DFT results

Within r²SCAN, AgCuSi2Y [I-4m2, no. 119] is found to have an Y 4d orbital occupancy per atom of 2.2, a normalized first moment of the occupied Y 4d projected density of states about EF of -2.89 eV, a Cu 3d orbital occupancy per atom of 9.7, a normalized first moment of the occupied Cu 3d projected density of states about EF of -3.58 eV, an Ag 4d orbital occupancy per atom of 9.7 and a normalized first moment of the occupied Ag 4d projected density of states about EF of -6.20 eV. pyrargyrite (Ag3SbS3) [R3c] was studied in r2SCAN shifted to the HSE06 gap, where its refractive index perpendicular to the c axis at 589 nm equals 3.16 and its RI at 589 nm (along c) equals 2.95. Experimentally, Ag3SbS3 (R3c) has a refractive index of 3.084 (pyrargyrite, at 671 nm, in the basal plane) and a refractive index of 2.88 (at 671 nm, along c). Fe2NPSr [Cmcm, no. 63] was studied in r²SCAN, where its heat of formation equals -0.7 eV atom⁻¹. Within r²SCAN, the 119Sn Mössbauer spectrum of MgRh3Sn2 [Cmmm, no. 65] is found to have a Sn Mössbauer isomer shift with respect to CaSnO3 or SnO2 of 1.32 mm/s, a Sn quadrupole splitting of 0.19 mm/s, a tin electric field gradient (Vzz) of -2.33 ×10²¹ V/m² and an EFG asymmetry parameter η at the Sn site of 0.05. Within r2SCAN+rVV10 shifted to the HSE06 gap, H2S4Te2 [P1, no. 1] is found to have a static index of refraction (electronic only) of 2.79, a high-frequency dielectric constant ε∞ of 7.79, an index of refraction n for 589 nm light of 3.32, a double refraction at long wavelengths of 0.668, an optical birefringence at 589 nm of 1.038 and a photon energy at which the direct absorption coefficient reaches 1 μm⁻¹ of 2.21 eV. CoGa5Rh4 [P4/mmm, no. 123] was studied in r²SCAN, where its Co 3d orbital occupancy per atom equals 7.9, its normalized first moment of the occupied Co 3d projected density of states about EF equals -2.02 eV, its Rh 4d orbital occupancy per atom equals 8.4, its normalized first moment of the occupied Rh 4d projected density of states about EF equals -3.15 eV, its Ga 4s orbital occupancy per atom equals 1.0 and its normalized first moment of the occupied Ga 4s projected density of states about EF equals -8.13 eV. Within r²SCAN, Ca2GaMg3 [R-3m, no. 166] is found to have an unscreened Drude plasma energy of 4.90 eV, a smallest eigenvalue of the unscreened plasma frequency tensor of 4.48 eV, a first (lowest) plasmon energy of 10.89 eV, a plasmonic quality factor −ε1/ε2 at 633 nm of 1.2, a solar absorptivity of the opaque material of 26 % and a luminous transmittance of a 10 nm thick film of 41 %. Ge2RhYZn [I-4m2, no. 119] was studied in r²SCAN, where its width of the photon-energy range with hyperbolic dispersion equals 0.00 eV and its interband ε2 averaged over 800–2500 nm equals 29. C21H30AuF6Sb [R3, no. 146] was studied in r2SCAN+rVV10, where its conduction-band effective mass parallel to the ab plane equals 2.9 m0 and its electron mass parallel to the c-axis equals 3.8 m0. Within r²SCAN, Au8Bi3Ca [R3m, no. 160] is found to have a heat of formation of -0.2 eV atom⁻¹. Ca2Ag4GaAl3 [P-4m2] was studied in r²SCAN, where its density of states at the Fermi level equals 0.43 per eV per atom. Within r2SCAN+SOC, Sc3AlC3 [Pnma] is found to have a SOC-induced valence-band spin splitting of 0.00 meV, a valence-band linear Rashba/Dresselhaus spin-splitting coefficient of 0.00 eV Å, a spin-orbit-induced spin splitting in the conduction band of 0.00 meV and a spin-splitting parameter α of the conduction band of 0.00 eV Å.